Na2CrSnI6 (space group No. 146) | DFT-PBEsol | density of states within about 0.2 eV of the Fermi level: 0.348 states/eV per atom | spin polarisation near the Fermi level: 100 % | largest spin moment on one atom: 3.714 μB
chalcopyrite AgInSe2 (space group I-42d), -4.5% uniaxial strain along [110], other dimensions held | DFT-PBEsol | computed band gap: 0.00 eV [lab value: unstrained AgInSe2 (I-42d): band gap = 1.22 eV (single crystal, 295 K, optical absorption edge)]
RuTi (space group R-3m) | BEEF-vdW | volume: 14.7 Å³ per atom [lab value: RuTi (Pm-3m): volume = 14.42 Å³/atom (diffraction)]
Sr2Ga2Al2Te5S3 (space group No. 1) | DFT-HSE06 | computed band gap: 2.45 eV
Zn3CdSSe2Te (space group No. 1), uniaxial [001] strain of +1.6%, laterally clamped | DFT-r2SCAN | static permittivity: 10.2
ZrTi2ZnIn2 (space group No. 139) | r²SCAN+SOC | density of states within about 0.4 eV of the Fermi level: 0.803 states/eV per atom | energy of mixing from Zr3ZnIn2 and Ti3ZnIn2 in the P4/mmm structure: 9.497 meV/atom
nickel(II) telluride (NiTe) (space group No. 166) | HSEsol | computed band gap: 0.00 eV
orthorhombic magnesium germanium nitride (space group No. 33) | DFT-r2SCAN | energy of formation: -0.73 eV per atom
V4C3 (space group Cmmm) | HSE12s | density of states within about 0.2 eV of the Fermi level: 0.440 states/eV per atom
Hf2ZrTiO8 (space group Cmm2) | AM05 | mean electronic relative permittivity: 5.522 | long-wavelength refractive index (mean over directions): 2.350
SrSnS2 (space group No. 166) | PBEsol on HSE06 bands with spin–orbit coupling | electron mobility at 300 K (mean over directions): 69.06 cm²/(V s) | electron mobility at 300 K (in the basal plane): 82.06 cm²/(V s) | electron mobility at 300 K (along c): 43.06 cm²/(V s)
TaNbAs4 (space group No. 8), +3% uniaxial strain parallel to [001] | DFT-r2SCAN | longest distance from Ta to its first shell of neighbours: 3.401 Å | mean transverse strain: -0.572 %
Sr2BiTaO6 (space group No. 12) | MACE-MPA-0 (machine-learned potential) | elastic Debye temperature: 341.8 K
HfSeH2 (space group No. 160) | DFT-r2SCAN | energy of formation: -0.88 eV per atom
Ag2In2SeSTe2 (space group C2) | DFT-PBEsol | bulk modulus: 47 GPa
GeBi2Se4 (space group No. 166), pressure: 1.5 GPa | r²SCAN+rVV10 | lattice constant a: 4.060 Å | lattice constant c: 38.38 Å | density: 7.333 g/cm³ | mean distance to the nearest neighbour: 2.820 Å | shortest distance from Se to its first shell of neighbours: 2.806 Å | longest distance from Se to its first shell of neighbours: 3.058 Å
ReSTe (space group No. 216) | vdW-DF-C09 (remark: doubtful: the gap is so narrow that the bands may be crossed or inverted) | computed band gap: 0.02 eV
Sr2Ag2PAs (space group P-6m2), at 4 GPa | DFT-r2SCAN | volume: 22.6 Å³ per atom
Rh2Ga2Sn (space group No. 164) | PET-OMat-S (machine-learned potential) (remark: without LO-TO splitting) | top optical phonon: 223 cm⁻¹
Mg2In3 (space group No. 166) | PET-OMat-S (machine-learned potential) | bulk modulus: 37 GPa
Zr2PtH2 (space group I4/mmm) | HISS | volume: 12.9 Å³ per atom
Ga2B4As3Sb3 (space group No. 156), (0001) plane strained biaxially by +2%, remaining dimensions unchanged | DFT-PBEsol | energy relative to the unstrained cell: 10.36 meV/atom | mean in-plane stress, positive in tension: 4.243 GPa
NbSe2 (space group P42/mnm), at 2.5 GPa | BLYP | density of states within about 0.2 eV of the Fermi level: 0.684 states/eV per atom
matlockite-type PbFBr, lattice parameters set to PbFCl values | DFT-HSE06 | computed smallest direct gap: 3.527 eV
HfZr3Zn2 (space group No. 99), lattice parameters set to HfZr3Au2 values | DFT-r2SCAN | resistivity from phonons at 300 K (in the basal plane): 45.03 μΩ cm | resistivity from phonons at 300 K (along c): 78.23 μΩ cm | electron-phonon coupling constant λ: 0.590 | electrons' mean free path at 300 K: 2.935 nm
Bi4O7 (space group No. 2) | DD-r²SCANH | computed smallest direct gap: 2.731 eV [lab value: band gap = 1.89 eV (optical gap quoted from earlier work)]
Y2AsTe (space group No. 160), lattice parameters set to Sc2AsTe values | DFT-PBEsol | density of states within about 0.2 eV of the Fermi level: 0.466 states/eV per atom | mean Fermi velocity: 4.198 10⁵ m/s | Drude plasma energy (mean over directions): 3.359 eV | Drude plasma energy (in the basal plane): 3.953 eV | Drude plasma energy (along c): 1.609 eV | resistivity times mean free path, ρλ (mean over directions): 20.48 10⁻¹⁶ Ω m²
TaWMo4 (space group P-3m1) | DFT-PBEsol | bulk modulus: 276 GPa
In2AlAs3 (space group No. 8) | DFT-PBEsol | energy of formation: -0.05 eV per atom
CaZnSn (space group P63mc), at 0.5 GPa | PET-MAD-S 1.6 (machine-learned potential) (remark: without LO-TO splitting) | top optical phonon: 222 cm⁻¹
YScIn2N4 (space group No. 10) | DFT-HSE06 | computed band gap: 2.84 eV
Sb2Se2Te (space group R-3m), -2% uniaxial strain along [11-20] | DFT (LDA) | energy relative to the unstrained cell: 2.285 meV/atom | uniaxial stress, positive in tension: -1.351 GPa